DFT results

Within PBE, InCuO (No. 67) is found to have a formation energy of -0.47 eV/atom.

ordered AlP₀.₂As₀.₈ (No. 82) was studied in MACE-MPA-0 (machine-learned potential), where its B0 equals 88 GPa.

rock-salt RbBr (Fm-3m) (+1% biaxial strain in the (001) plane) was studied in PBEsol, where its ε(0) equals 5.5. Experimentally, unstrained RbBr (NaCl structure, Fm-3m) has a static permittivity of 4.87 (300 K, 500 Hz to 20 MHz).

Within PBE+D3(BJ), Pt₃Ni₂Ge₂Si₃ (No. 65) (at a pressure of 16 GPa) is found to have a density of states within about 0.2 eV of the Fermi energy of 0.425 states/eV per atom.

Within PBEsol, ordered Ge₀.₂₅Si₀.₇₅ (No. 156) (biaxially strained by +2% in the (101̄0) plane) (remark: doubtful: the gap is so narrow that the bands may be crossed or inverted) is found to have a calculated smallest valence-to-conduction band gap at the same k-point of 0.565 eV.

Fe₂H₃P₃O₉ (No. 176) was studied in PBE (remark: not the ground state), where its effective mass of electrons equals 3.17 m₀.

Within Stillinger-Weber (force field), ordered ZnS₀.₅Se₀.₂₅Te₀.₂₅ (No. 25) ((010)-plane biaxial strain: -3%, cell clamped out of plane) is found to have an E_strained − E_unstrained of 27.93 meV per atom and a mean in-plane stress (negative in compression) of -7.071 GPa.

Within PBE, W₂TaSi₆ (No. 69) is found to have an atomic volume of 14.1 Å³/atom.

Within PBE, HfTaC₂ (No. 10) (ordered P2/m structure) is found to have a density of states within about 0.4 eV of the Fermi energy of 0.257 states/eV per atom and a configurational energy (Pm ordering taken as zero) of -2.751 meV per atom.

Ba₄OBr₆ (No. 186) (-1.5% strain applied along the [0001] axis) was studied in PBE, where its E_strained − E_unstrained equals 0.682 meV per atom and its uniaxial stress (+ tensile, − compressive) equals -0.397 GPa.

Ca2SnGeF8 (P4mm) (at 3 GPa) was studied in rVV10, where its atomic volume equals 13.4 Å³/atom.

Within rev-vdW-DF2, GeBi₃SbS₇ (No. 156) is found to have a reciprocal of the direction-averaged inverse hole effective mass of 0.410 m₀.

Within revPBE, an ultrathin sheet of BiSb₅Te₉ (in-plane uniaxial ε = +2%, ⊥ shortest lattice translation) is found to have an ionisation energy of 5.03 eV.

Within MACE-MPA-0 (machine-learned potential), Pb₂GeSe₃ (No. 164) (biaxially strained by -0.5% in the (101̄0) plane) is found to have an atomic volume of 27.4 Å³/atom.

LaSc₄InN₆ (No. 12) was studied in r2SCAN, where its reciprocal of the direction-averaged inverse hole effective mass equals 0.583 m₀.

CrNiAs (No. 189) (biaxially strained by -2.4% in the (0001) plane) was studied in LAK, where its density of states within about 0.2 eV of the Fermi energy equals 0.268 states/eV per atom, its near-EF spin polarization equals 1.41 % and its maximum spin magnetic moment on a single atom equals 3.367 μB. As measured, unstrained CrNiAs (P-62m) has an ordered moment of 1.25 μB (powder, for Cr, neutron diffraction).

cubic double perovskite Sr₂AlSbO₆ (+2.25% strain applied along the [110] axis) was studied in PET-OMat-S (machine-learned potential), where its E_strained − E_unstrained equals 4.741 meV per atom and its uniaxial stress (+ tensile, − compressive) equals 5.507 GPa.

Rb₂PbO₃ (No. 63) (-0.8% strain applied along the [100] axis) was studied in PBEsol, where its atomic volume equals 20.1 Å³/atom. In experiments on unstrained Rb2PbO3 (Cmc21), the volume is 20.34 Å³/atom (diffraction).

Sr2SbTaO6 (P4/mmm) was studied in SevenNet-0 (machine-learned potential) (remark: without LO-TO splitting), where its highest Γ-point phonon frequency equals 613 cm⁻¹.

Within PBE, Nd₃Mn₈Sn₄ (No. 186) is found to have an atomic volume of 19.2 Å³/atom.

HfSnS4 (Imma) was studied in LDA (remark: doubtful: it includes the strain energy of another functional's geometry), where its formation energy equals -1.04 eV/atom.

Within r2SCAN, Cu2O (Pn-3m) is found to have a B0 of 130 GPa. Measurements on it find a bulk modulus of 105 GPa.

Within PBEsol, ordered Hf₀.₂₅Zr₀.₇₅O₂ (No. 38) (biaxially strained by -1.5% in the (010) plane) is found to have a maximum distance from Zr to its first-shell neighbors of 2.093 Å and a strain perpendicular to the (010) plane of 1.206 %.

TaAl (P4/mmm) (+1% uniaxial strain along [001]) was studied in rSCAN, where its E_strained − E_unstrained equals 0.877 meV per atom and its uniaxial stress (+ tensile, − compressive) equals 1.922 GPa.